With HSE06, we obtain for CuNi5Al2 (space group I4/mmm) a formation energy from the elements of -0.38 eV per atom. Calculations on Sc3In2Al2N7 (scandium indium aluminum nitride) (space group R3m) with r²SCAN yield a conduction-band effective mass of 0.50 m0. Calculations on the Hf-Cr-Ni compound Hf2CrNi (space group P4/mmm) (cell parameters taken from Hf2CrPt) with PBEsol yield a bulk modulus B0 of 118 GPa. Calculations on UCo5Si3 (uranium cobalt silicide) (space group P4/mmm) (under biaxial strain of +2.25% in the (001) plane, other dimensions fixed) with PBEsol yield a mean NN distance of 2.399 Å and a shortest Si–neighbor distance in the first coordination shell of 2.295 Å. With r²SCAN, we obtain for PdS (palladium sulfide) (space group P63/mmc) (remark: doubtful) an average Fermi velocity of 3.476 10⁵ m/s. Calculations on the Ta-Ti-W compound TaTiW4 (space group C2/m) ([010] axis strained uniaxially by -0.8%) with r²SCAN yield a volume of 16.2 Å3/atom. Calculations on C8H20AsLiO4 (space group C2/c) (under 9 GPa) with PBEsol+D3(BJ) yield a calculated band gap of 0.00 eV. Calculations on CoGe2 (space group Cmce) (+3% biaxial strain in the (100) plane) with PBEsol yield a volume of 14.5 Å3/atom. Calculations on CaPdSe2O6 (space group C2/c) with PBEsol (remark: doubtful) yield a conduction-band effective mass of 4.19 m0. With r²SCAN, we obtain for the Ti-Ru-Ni-Al compound Ti3Ru4Ni2Al3 (space group P-3m1) (P-3m1 ordered phase, 33% dissimilar pairs) a D_calc of 7.657 g cm⁻³, a mean NN distance of 2.561 Å, a lattice parameter a of 4.241 Å and a unit cell dimension c of 10.39 Å. Calculations on PtS4Se2Zr2 (space group Cm) with PET-MAD-S 1.6+D3(BJ) (machine-learned potential) yield a bulk modulus B0 of 37 GPa. With mTASK, we obtain for F4Ge (space group C2/c) a calculated band gap of 8.79 eV. Calculations on the V-Co compound VCo3 (space group P63/mmc) (biaxial ε∥ = -3%, (10-10) plane) with r²SCAN+rVV10 yield an electronic DOS in a window of about ±0.4 eV centered on the Fermi energy of 0.774 states/eV per atom, an E_strained − E_unstrained of 37.07 meV atom⁻¹ and an average of the two in-plane principal stresses (tension taken as positive) of -19.94 GPa. Calculations on O2Pr2Te (space group P-3m1) with PBEsol yield a volume of 20.0 Å3/atom. Experimentally, O2Pr2Te (I4/mmm) has a volume of 21.16 Å³/atom (diffraction). With r²SCANh, we obtain for C6N6Na2Pt (space group P-31m) (biaxial ε∥ = +0.5%, (0001) plane) a calculated lowest direct band-gap energy E_dir of 6.897 eV. Calculations on BI3 (space group P63/m) with r²SCAN (remark: doubtful) yield a conduction-band effective mass of 2.02 m0. Calculations on Na2UO4 (sodium uranium oxide) (space group Cmmm) with PBEsol yield a volume of 16.2 Å3/atom. In experiments on Na2UO4 (Pccn), the volume is 14.49 Å³/atom (diffraction). With optB88-vdW, we obtain for the Nb-Ir-Pd compound Nb5Ir4Pd (space group P4/mmm) ([001] axis strained uniaxially by +2%) an electronic DOS in a window of about ±0.2 eV centered on the Fermi energy of 0.860 states/eV per atom. Calculations on Cs3In3P2 (cesium indium phosphide) (space group R-3m) with r²SCAN yield a volume of 33.7 Å3/atom. Calculations on ordered Sn0.5Si2.5N4 (space group Pm) (sheared by +6.75% between the [010] and [001] axes) with LAK yield a directionally averaged hole effective mass (harmonic mean) of 1.225 m0 and an optical transition energy (median) of 10.50 eV. With PBEsol, we obtain for the Ni-Co-Al compound NiCo2Al3 (space group I4/mmm) a bulk modulus B0 of 184 GPa. Calculations on As2MgO8Sn (space group C2/m) (cell parameters taken from MgSnP2O8) with r²SCAN-L (remark: doubtful) yield a directionally averaged hole effective mass (harmonic mean) of 1.765 m0. Calculations on C20H14F4O4 (space group P-1) (under 0.5 GPa) with CHGNet 0.3.0+D3(BJ) (machine-learned potential) (remark: without LO-TO splitting) yield a maximum zone-center phonon frequency (no LO-TO splitting) of 3373 cm⁻¹. Calculations on Ti8AgAuGa6 (space group I4/mmm) with r²SCAN yield a formation energy from the elements of -0.45 eV per atom.